{"formula": "rhombohedral In3S2", "sg": "R-3m, #166", "xc": "HSE06 hybrid DFT", "remark": "without LO-TO splitting", "maximum zone-center phonon frequency (no LO-TO splitting) [cm⁻¹]": 247}
{"formula": "cubic AuPt6Sb", "sg": "Fm-3m, #225", "xc": "HSE06 hybrid DFT", "remark": "without LO-TO splitting", "maximum zone-center phonon frequency (no LO-TO splitting) [cm⁻¹]": 182}
{"formula": "rhombohedral AlSc5YN7", "sg": "R3m, #160", "case": "-1% uniaxial strain along [1-100]", "xc": "r2SCAN meta-GGA", "remark": "without LO-TO splitting", "maximum zone-center phonon frequency (no LO-TO splitting) [cm⁻¹]": 695}
{"formula": "Ge2BO3Br", "sg": "P321", "xc": "r2SCAN meta-GGA", "remark": "without LO-TO splitting", "maximum zone-center phonon frequency (no LO-TO splitting) [cm⁻¹]": 1197}
{"formula": "tetragonal TiGeO4", "sg": "I-4m2, #119", "case": "-2.4% biaxial strain in the (110) plane", "xc": "SG4", "remark": "without LO-TO splitting", "maximum zone-center phonon frequency (no LO-TO splitting) [cm⁻¹]": 757}
{"formula": "trigonal Al2CaC2", "sg": "P-3m1, #164", "xc": "MACE-MPA-0 (machine-learned potential)", "remark": "without LO-TO splitting", "maximum zone-center phonon frequency (no LO-TO splitting) [cm⁻¹]": 569}
{"formula": "rhombohedral CdO", "sg": "R3m, #160", "xc": "MACE-MPA-0 (machine-learned potential)", "remark": "without LO-TO splitting", "maximum zone-center phonon frequency (no LO-TO splitting) [cm⁻¹]": 432, "observed": "CdO (rocksalt, Fm-3m): highest zone-centre phonon 262 cm⁻¹ (infrared measurements)"}
{"formula": "tetragonal Ca3SrS4", "sg": "P4/mmm, #123", "xc": "r2SCAN+D3(BJ)", "remark": "without LO-TO splitting", "maximum zone-center phonon frequency (no LO-TO splitting) [cm⁻¹]": 296}
{"formula": "monoclinic Ga2In2Se3Te", "sg": "Cm, #8", "case": "-1% biaxial strain in the (100) plane", "xc": "rVV10", "remark": "without LO-TO splitting", "maximum zone-center phonon frequency (no LO-TO splitting) [cm⁻¹]": 261}
{"formula": "orthorhombic BiInRb2", "sg": "Cmcm, #63", "xc": "r2SCAN meta-GGA", "remark": "without LO-TO splitting", "maximum zone-center phonon frequency (no LO-TO splitting) [cm⁻¹]": 113}
{"formula": "orthorhombic ZnV3", "sg": "Cmmm, #65", "xc": "SevenNet-l3i5 (machine-learned potential)", "remark": "without LO-TO splitting", "maximum zone-center phonon frequency (no LO-TO splitting) [cm⁻¹]": 295}
{"formula": "RhCu2Mg3", "sg": "P4/mmm", "xc": "r2SCAN meta-GGA", "remark": "without LO-TO splitting", "maximum zone-center phonon frequency (no LO-TO splitting) [cm⁻¹]": 320}
{"formula": "LaHBrI", "sg": "R3m", "case": "at 2 GPa", "xc": "DFT-LDA", "remark": "without LO-TO splitting", "maximum zone-center phonon frequency (no LO-TO splitting) [cm⁻¹]": 1068}
{"formula": "monoclinic CrSc2S4", "sg": "C2/m, #12", "xc": "r2SCAN meta-GGA", "remark": "without LO-TO splitting", "maximum zone-center phonon frequency (no LO-TO splitting) [cm⁻¹]": 343}
{"formula": "ZrTiGeS6", "sg": "P3m1", "xc": "rVV10", "remark": "without LO-TO splitting", "maximum zone-center phonon frequency (no LO-TO splitting) [cm⁻¹]": 364}
{"formula": "PbSi5", "sg": "C2/m", "xc": "MACE-MPA-0 (machine-learned potential)", "remark": "without LO-TO splitting", "maximum zone-center phonon frequency (no LO-TO splitting) [cm⁻¹]": 421}